crystal & space group & system & functional & remark & mean atomic volume [Å³/atom] & measured \\
\hline
YNiAl$_2$ intermetallic & Cmcm & - & DFT-HSE06 & - & 17.7 & - \\
ordered MgSe$_{0.5}$S$_{0.5}$ & P3m1 & periodic 3/3 multilayer & DFT-PBEsol & - & 24.3 & - \\
Ta$_2$Hf$_2$CN$_2$ & Imm2 & - & BEEF-vdW & - & 12.9 & - \\
MgTaCo$_2$ intermetallic & P4/mmm & - & DFT-HSE06 & doubtful & 15.1 & - \\
ordered HgS$_{0.2}$Se$_{0.2}$Te$_{0.6}$ & R3m & uniaxial [0001] strain of +2% & DFT-PBEsol & - & 31.7 & - \\
Ba$_4$SbBiO & I4mm & - & SevenNet-0 (machine-learned potential) & - & 38.2 & - \\
In5As3SO2 & Pmm2 & +1.6% uniaxial strain along [100] & DFT-PBEsol & - & 26.2 & - \\
WSi & P4/nmm & - & DFT-r2SCAN & - & 14.0 & - \\
CoPt$_2$Ni intermetallic & P4/mmm & - & SevenNet-l3i5 (machine-learned potential) & - & 13.4 & - \\
Cd$_2$HgZn$_3$Se$_6$ (cadmium mercury zinc selenide) & P3m1 & - & MACE-MPA-0+D3(BJ) (machine-learned potential) & - & 25.8 & - \\
Zn$_3$Cd$_3$SeTe$_5$ & P3m1 & pressure: 1 GPa & DFT-r2SCAN & - & 30.2 & - \\
ordered Mg$_{0.2}$Zn$_{0.8}$O & I4/mmm & - & rigid-ion Morse (force field) & - & 9.1 & - \\
RbCuC2 & P42/mmc & - & DFT-r2SCAN & - & 24.9 & volume = 25.13 Å³/atom (diffraction) \\
Ni$_6$FeSb (nickel iron antimonide) & Cmmm & - & DFT-PBEsol & - & 11.5 & - \\
ordered MgTe$_{0.5}$Se$_{0.5}$ & Pmc2$_1$ & - & DFT-PBEsol & - & 29.6 & - \\
TeS$_2$ & C2 & - & r2SCAN+D3(BJ) & doubtful: it relaxed to a cell whose proportions differ from the given one's by over 8% & 27.2 & - \\
TaAs (tantalum arsenide) & P$\bar{6}$2m & - & HSEsol & - & 19.3 & - \\
Rb$_2$Ra$_2$O$_3$ (rubidium radium oxide) & C2/m & - & DFT (LDA) & - & 25.0 & - \\
NbMo intermetallic & Fd$\bar{3}$m & - & PBEsol+SOC & - & 16.3 & - \\
RhPdAg$_4$ intermetallic & Pmmm & - & DFT-HSE06 & - & 16.5 & - \\
Al$_2$CuNiPt$_2$Ti$_2$ & P$\bar{4}$m2 & uniaxial [001] strain of -3% & DFT-HSE06 & - & 14.0 & - \\
NiCuIn & F-43m & - & DFT-r2SCAN & - & 16.3 & - \\
CsCl-type AlRu & - & - & LAK & - & 13.6 & volume = 13.39 Å³/atom (diffraction) \\
Mg$_2$Nb$_2$S$_7$ (magnesium niobium sulfide) & C2/m & - & DFT-PBEsol & - & 24.1 & - \\
Ta$_3$CN$_2$ & Amm2 & - & rev-vdW-DF2 & - & 11.6 & - \\
BaO (barium oxide) & F$\bar{4}$3m & - & r2SCAN-L & - & 25.9 & - \\
Ge$_4$S$_5$O$_3$ & P1 & - & SevenNet-0 (machine-learned potential) & - & 21.5 & - \\
BaPtAu$_4$ intermetallic & Cmmm & pressure: 4 GPa & optB88-vdW & - & 21.2 & - \\
PbSnAu$_2$Ag$_2$O$_4$ & C2 & - & SevenNet-l3i5 (machine-learned potential) & - & 17.8 & - \\
ordered Mg$_{0.5}$Zn$_{0.5}$BeSe$_2$ & P$\bar{4}$2m & - & DFT-PBEsol & - & 20.3 & - \\
ordered HgS$_{0.75}$Se$_{0.25}$ & P3m1 & - & DFT-r2SCAN & - & 26.9 & - \\
PbTaNbO6 & Cm & - & DFT (LDA) & - & 14.3 & - \\